Computed values

Calculations on YSF [P63mc] with r2SCAN+D4 yield a strongest infrared line of 207 cm⁻¹, a strength of the strongest infrared line of 730 km/mol per formula unit, a strength per volume of all the infrared lines of 23.76 km/mol per Å³ and a highest vibration at Γ, without the longitudinal shift of 445 cm⁻¹. In experiments on LiOH (P4/nmm), the highest zone-centre phonon is 3678 cm⁻¹ (powder, infrared absorption). Calculations on LiOH [P42] with r²SCAN yield a strongest infrared line of 461 cm⁻¹, a strength of the strongest infrared line of 374 km/mol per formula unit, a strength per volume of all the infrared lines of 45.30 km/mol per Å³, a share of the strongest infrared line in the strength of all of 34 % and a highest vibration at Γ, without the longitudinal shift of 3729 cm⁻¹.